DFT results

| Formula | Space group | Case | experimental value | Functional | Remark | Result |
|---|---|---|---|---|---|---|
| LaLuNb2O8 | I-4 | on the lattice of LaScNb2O8 | - | DD-RSH-CAM | - | calculated E_g (direct) 6.984 eV |
| BaBiO2I | I4mm | - | - | AM05 | - | calculated E_g (direct) 2.145 eV |
| calcite CaCO3 | R-3c | +0.75% biaxial strain in the (10-10) plane | - | rSCAN | - | calculated E_g (direct) 5.774 eV |
| Al₂In₃P₃Sb₂ | R3m, #160 | +2.25% shear strain between [11-20] and [0001] | - | r2SCAN+D3(BJ) | doubtful: the gap is so narrow that the bands may be crossed or inverted | calculated E_g (direct) 0.020 eV |
| S₄VY | P1̄, #2 | - | - | HSE06+D3 | - | calculated E_g (direct) 2.486 eV |
| NaCl-type MgSe | - | +3.6% uniaxial strain along [001], other dimensions held | unstrained MgSe (zincblende, F-43m): band gap 4.0 eV | DD-r2SCANH | - | calculated E_g (direct) 3.955 eV |
| cristobalite-type AsBO₄ | - | -1.2% biaxial strain in the (110) plane | - | HSE06 | - | calculated E_g (direct) 7.315 eV; E_strain 1.785 meV per atom; average in-plane stress (tensile positive) -1.649 GPa |
| Ga₂SSe₂ | Imm2, #44 | - | - | DD-RSH-CAM | - | calculated E_g (direct) 2.782 eV |
| SrTe | P63/mmc | at 1.5 GPa | SrTe (Fm-3m) at ambient pressure: smallest direct gap 3.6 eV (optical spectroscopy) | DD-r2SCANH | - | calculated E_g (direct) 3.420 eV |
| Cd₄Hg₃S₆Se | R3m, #160 | - | - | HSE06 | - | calculated E_g (direct) 0.650 eV; harmonic mean of the directional hole effective masses 0.276 m_0 |
| Cd₂S₂Se₃Zn₃ | Imm2, #44 | +1% biaxial strain in the (001) plane | - | HSE06 | - | calculated E_g (direct) 2.034 eV |
| Sr2Au2AsPO8 | Amm2 | - | - | r2SCAN+D3(BJ) | - | calculated E_g (direct) 2.495 eV |
| InNaSe₂ | P3̄m1, #164 | -1% biaxial strain in the (0001) plane | - | HISS | - | calculated E_g (direct) 2.516 eV |
| AgScSe2 | I-42d | - | - | PBEsol | - | calculated E_g (direct) 1.901 eV |
| CdMg₂Se₄Zn | Cm, #8 | +3% biaxial strain in the (010) plane, other dimensions held | - | HSE06 | - | calculated E_g (direct) 2.280 eV |
| BLaN₂ | R3̄m, #166 | - | - | HSE06 | - | calculated E_g (direct) 4.232 eV |
| MgS₂SeSn₂ | Immm, #71 | - | - | r2SCAN0 | - | calculated E_g (direct) 1.843 eV |
| Br₂Cl₄Cs₂Zr | C2/m, #12 | - | - | DD-RSH-CAM+SOC | - | calculated E_g (direct) 6.156 eV |
| HgZn4Te5 | R3m | +3% uniaxial strain along [1-100], other dimensions held | - | PBEsol | - | calculated E_g (direct) 0.285 eV |
| SrPbTeO6 | P312 | - | - | B3LYP | - | calculated E_g (direct) 3.707 eV |
| LaBiAl2O6 | Imm2 | +1.5% uniaxial strain along [100] | - | RS-DDH+SOC | - | calculated E_g (direct) 4.961 eV |
| Al₅P₄Sb | R3m, #160 | - | - | HSE06 | - | calculated E_g (direct) 1.474 eV |
| BiOS₂Sc | Ima2, #46 | - | - | vdW-DF3-opt1 | - | calculated E_g (direct) 1.380 eV |
| GeSe₂ | Fdd2, #43 | - | GeSe2 (P21/c): band gap 2.5 eV (crystalline) | SCAN | - | calculated E_g (direct) 1.933 eV |